We ran PBEsol on the (10-10) surface of BaCa2F6 in P-3m1 (10.5 Å film) and found that its electron affinity (EA) is 1.19 eV.

We ran HSE06@PBE on the (001) surface of AgReO4 in I41/a (5.7 Å film) and found that its electron affinity (EA) is 4.67 eV.

When the (001) HLi4N surface in I41/a, no. 88 (film 12.3 angstroms in thickness) is calculated with HSE06@PBE, the electron affinity (EA) is 1.30 eV.

When the (100) surface of TiO2(B) in C2/m (11.7 Å film) is calculated with LAK, the electron affinity (EA) is 4.60 eV. Experimentally, TiO2 (phase not stated) has an electron affinity of 3.9 eV.

When the (010) NbO5Ta surface in Cm, no. 8 (film 9.6 angstroms in thickness) is calculated with PBEsol, the electron affinity (EA) is 4.09 eV.

We ran rSCAN on the (10-10) InN surface (film 12.4 angstroms in thickness) and found that its electron affinity (EA) is 4.97 eV. When InN (P63mc) is measured, the electron affinity is 5.8 eV (approximate value).

We ran PBEsol on the (10-10) AlGa5N6 surface in P31m, no. 157 (film 14.3 angstroms in thickness) and found that its electron affinity (EA) is 3.89 eV.

We ran PBEsol+D3(BJ) on the (11-20) C4Si3Sn surface in P3m1, no. 156 (film 8.0 angstroms in thickness) and found that its electron affinity (EA) is 4.73 eV.

When the (110) chalcopyrite As2CdGe surface (film 8.4 angstroms in thickness) is calculated with HSE06+D3(BJ), the electron affinity (EA) is 4.15 eV.

When the (11-20) AgBiS2 surface in R-3m, no. 166 (film 8.0 angstroms in thickness) is calculated with PBE+D3(BJ), the electron affinity (EA) is 3.83 eV.

When a two-dimensional crystal of Ge2Sb2Se5 in P-3m1, no. 164 (1L) is calculated with LDA, the electron affinity (EA) is 4.99 eV.

When a (100) thin film of As2Ga5Sb3 (slab thickness ca. 8 Å, Miller indices {110} in the underlying cubic lattice, P substitution at the outermost As positions) is calculated with PBEsol, the electron affinity (EA) is 4.01 eV.

We ran r2SCAN on the (110) rock-salt NY surface (film 8.6 angstroms in thickness) and found that its electron affinity (EA) is 2.45 eV.

When a two-dimensional crystal of MoSe4W in Pmmn, no. 59 (2 monolayers) is calculated with HSE06, the electron affinity (EA) is 3.71 eV.

When the (110) zinc-blende GeSi surface in F-43m, no. 216 (3.9 Å layer with hydrogen surface passivation) is calculated with LDA, the electron affinity (EA) is 3.01 eV.

We ran r²SCAN+rVV10 on a two-dimensional crystal of InTe in P63/mmc, no. 194 (3 monolayers) and found that its electron affinity (EA) is 4.09 eV.

We ran PBE on the (110) SeZn surface (film 13.9 angstroms in thickness) and found that its electron affinity (EA) is 3.85 eV. When it is measured, the electron affinity is 4.12 eV ((110) face, photoemission ionisation energy minus band gap).

When the (11-20) A-type La2O3 surface (film 9.8 angstroms in thickness) is calculated with r2SCAN, the electron affinity (EA) is 0.89 eV. In the lab, La2O3 (P-3m1) shows an electron affinity of 1.9 eV.

When the (10-10) OZn surface (film 14.2 angstroms in thickness) is calculated with LDA, the electron affinity (EA) is 5.44 eV. As measured, it has an electron affinity of 4.6 eV ((10-10) face).

When a two-dimensional crystal of GaInSeTe in Cm, no. 8 (3 monolayers) is calculated with LDA (remark: doubtful), the electron affinity (EA) is 4.83 eV.

When the (001) surface of Ba2MnO3 in C2/c (12.7 Å film) is calculated with PBE (remark: not the ground state), the electron affinity (EA) is 1.61 eV.

We ran HSE06 on the (010) CdMgO4Zn2 surface in Amm2, no. 38 (film 8.0 angstroms in thickness) and found that its electron affinity (EA) is 4.93 eV.

We ran PBE0@PBE on a two-dimensional crystal of MoTe4W in Cm, no. 8 (2 monolayers) (remark: doubtful) and found that its electron affinity (EA) is 3.06 eV.

When the (10-10) surface of MgZn5O6 in P31m (9.7 Å film) is calculated with PBEsol, the electron affinity (EA) is 4.72 eV.

When the (11-20) AuInTe2 surface in P3m1, no. 156 (film 9.1 angstroms in thickness) is calculated with LDA, the electron affinity (EA) is 4.44 eV.

We ran LDA+U on the (11-20) surface of geikielite (MgTiO3) in R-3 (10.1 Å film) and found that its electron affinity (EA) is 3.77 eV.

We ran r2SCAN on the (110) AsGa surface (film 8.0 angstroms in thickness) and found that its electron affinity (EA) is 3.92 eV. Measurements on the (110) surface of AsGa (F-43m) find an electron affinity of 4.07 eV (single crystal, (110) face, photoelectric threshold minus gap).

We ran LDA on a two-dimensional crystal of 3R-MoTe2 (1L) and found that its electron affinity (EA) is 3.94 eV. When MoTe2 (P63/mmc) is measured, the electron affinity is 4.14 eV (film, 5.6 nm, UPS valence edge combined with the Tauc gap).

When a (001) film of CaMoO4 (about 8 Å thick, with Se for the outermost O) is calculated with PBEsol, the electron affinity (EA) is 4.77 eV.

We ran PBE+D3(BJ) on the (010) GeO4Si surface in Cmmm, no. 65 (film 12.3 angstroms in thickness) and found that its electron affinity (EA) is 5.39 eV.

We ran HSE03 on the (100) AgBrCl3Li3 surface in I4mm, no. 107 (film 5.2 angstroms in thickness) and found that its electron affinity (EA) is 2.75 eV.

When a two-dimensional crystal of Cl2Co in P-3m1, no. 164 (3 monolayers) is calculated with revPBE, the electron affinity (EA) is 5.36 eV.